{"compound": "MgZn3C4N8", "space_group": "R-3m", "method": "HSE06 hybrid DFT", "elastic constant C33 [GPa]": 401.6, "elastic constant C44 [GPa]": 11.28, "polycrystalline Poisson's ratio ν (Hill average)": 0.367}
{"compound": "Hf2TaS5Te", "space_group": "P3m1", "method": "rVV10", "elastic constant C33 [GPa]": 46.24, "elastic constant C44 [GPa]": 11.28, "polycrystalline Poisson's ratio ν (Hill average)": 0.252}
{"compound": "MgC2", "space_group": "P42/mnm", "method": "rev-vdW-DF2", "elastic constant C33 [GPa]": 113.0, "elastic constant C44 [GPa]": 13.92, "polycrystalline Poisson's ratio ν (Hill average)": 0.349}
{"compound": "Pd9AuSn2", "space_group": "P4/mmm", "method": "DFT (PBEsol)", "elastic constant C33 [GPa]": 220.1, "elastic constant C44 [GPa]": 65.73, "polycrystalline Poisson's ratio ν (Hill average)": 0.390, "speed of sound (longitudinal, polycrystalline) [km s⁻¹]": 4.419, "polycrystalline transverse sound velocity [km s⁻¹]": 1.878, "θD from the mean sound velocity [K]": 253.4}
{"compound": "CoV2", "space_group": "I4/mcm", "method": "DFT (PBEsol)", "elastic constant C33 [GPa]": 401.8, "elastic constant C44 [GPa]": 74.15, "polycrystalline Poisson's ratio ν (Hill average)": 0.357, "speed of sound (longitudinal, polycrystalline) [km s⁻¹]": 6.624, "polycrystalline transverse sound velocity [km s⁻¹]": 3.127, "θD from the mean sound velocity [K]": 455.0}
{"compound": "WNb7", "space_group": "I4/mmm", "method": "DFT (PBEsol)", "elastic constant C33 [GPa]": 287.1, "elastic constant C44 [GPa]": 26.62, "polycrystalline Poisson's ratio ν (Hill average)": 0.413, "speed of sound (longitudinal, polycrystalline) [km s⁻¹]": 4.936, "polycrystalline transverse sound velocity [km s⁻¹]": 1.897, "θD from the mean sound velocity [K]": 248.1}
{"compound": "Mo8W", "space_group": "I4/mmm", "method": "DFT (PBEsol)", "elastic constant C33 [GPa]": 502.5, "elastic constant C44 [GPa]": 112.0, "polycrystalline Poisson's ratio ν (Hill average)": 0.301, "speed of sound (longitudinal, polycrystalline) [km s⁻¹]": 6.346, "polycrystalline transverse sound velocity [km s⁻¹]": 3.386, "θD from the mean sound velocity [K]": 452.9}
{"compound": "MoV5", "space_group": "P-3m1", "method": "DFT (PBEsol)", "elastic constant C33 [GPa]": 248.2, "elastic constant C44 [GPa]": 71.38, "polycrystalline Poisson's ratio ν (Hill average)": 0.395, "speed of sound (longitudinal, polycrystalline) [km s⁻¹]": 6.141, "polycrystalline transverse sound velocity [km s⁻¹]": 2.564, "θD from the mean sound velocity [K]": 364.4}
{"compound": "Mg3Pt2", "space_group": "P-3m1", "method": "vdW-DF2", "elastic constant C33 [GPa]": 121.2, "elastic constant C44 [GPa]": 32.46, "polycrystalline Poisson's ratio ν (Hill average)": 0.315, "speed of sound (longitudinal, polycrystalline) [km s⁻¹]": 3.885, "polycrystalline transverse sound velocity [km s⁻¹]": 2.019, "θD from the mean sound velocity [K]": 248.4}
{"compound": "PdSrGe3", "space_group": "I4mm", "observed": "Debye temperature = 268 K (polycrystal, calorimetric, low-temperature heat capacity)", "method": "HSE06 hybrid DFT", "elastic constant C33 [GPa]": 116.3, "elastic constant C44 [GPa]": 37.90, "polycrystalline Poisson's ratio ν (Hill average)": 0.342, "speed of sound (longitudinal, polycrystalline) [km s⁻¹]": 4.170, "polycrystalline transverse sound velocity [km s⁻¹]": 2.043, "θD from the mean sound velocity [K]": 249.1}
{"compound": "AlBAs2", "space_group": "R3m", "method": "DFT (PBEsol)", "elastic constant C33 [GPa]": 226.0, "elastic constant C44 [GPa]": 43.87, "polycrystalline Poisson's ratio ν (Hill average)": 0.245, "empirical-model Hv [GPa]": 8.480, "speed of sound (longitudinal, polycrystalline) [km s⁻¹]": 6.217, "polycrystalline transverse sound velocity [km s⁻¹]": 3.613}
{"compound": "Sc4Sb2SiP", "space_group": "P-3m1", "method": "DFT (PBEsol)", "elastic constant C33 [GPa]": 132.7, "elastic constant C44 [GPa]": 70.59, "polycrystalline Poisson's ratio ν (Hill average)": 0.304, "speed of sound (longitudinal, polycrystalline) [km s⁻¹]": 5.265, "polycrystalline transverse sound velocity [km s⁻¹]": 2.793, "θD from the mean sound velocity [K]": 334.1}
{"compound": "Nb2WV2", "space_group": "R-3m", "method": "r2SCAN meta-GGA", "elastic constant C33 [GPa]": 239.7, "elastic constant C44 [GPa]": 55.22, "polycrystalline Poisson's ratio ν (Hill average)": 0.426, "speed of sound (longitudinal, polycrystalline) [km s⁻¹]": 4.959, "polycrystalline transverse sound velocity [km s⁻¹]": 1.779, "θD from the mean sound velocity [K]": 240.7}
{"compound": "Mg2SrSb2O8", "space_group": "P-3", "method": "DFT (PBEsol)", "elastic constant C33 [GPa]": 92.33, "elastic constant C44 [GPa]": 10.46, "polycrystalline Poisson's ratio ν (Hill average)": 0.389, "speed of sound (longitudinal, polycrystalline) [km s⁻¹]": 4.908, "polycrystalline transverse sound velocity [km s⁻¹]": 2.093, "θD from the mean sound velocity [K]": 272.5}
{"compound": "ScZr2Mg2", "space_group": "I4/mmm", "method": "DFT (PBEsol)", "elastic constant C33 [GPa]": 87.52, "elastic constant C44 [GPa]": 54.69, "polycrystalline Poisson's ratio ν (Hill average)": 0.271, "speed of sound (longitudinal, polycrystalline) [km s⁻¹]": 5.169, "polycrystalline transverse sound velocity [km s⁻¹]": 2.896, "θD from the mean sound velocity [K]": 342.1}
{"compound": "CuNa5O2Te", "space_group": "P4/mmm", "method": "DFT (PBEsol)", "elastic constant C33 [GPa]": 65.94, "elastic constant C44 [GPa]": 10.98, "polycrystalline Poisson's ratio ν (Hill average)": 0.300, "speed of sound (longitudinal, polycrystalline) [km s⁻¹]": 4.269, "polycrystalline transverse sound velocity [km s⁻¹]": 2.283, "θD from the mean sound velocity [K]": 277.6}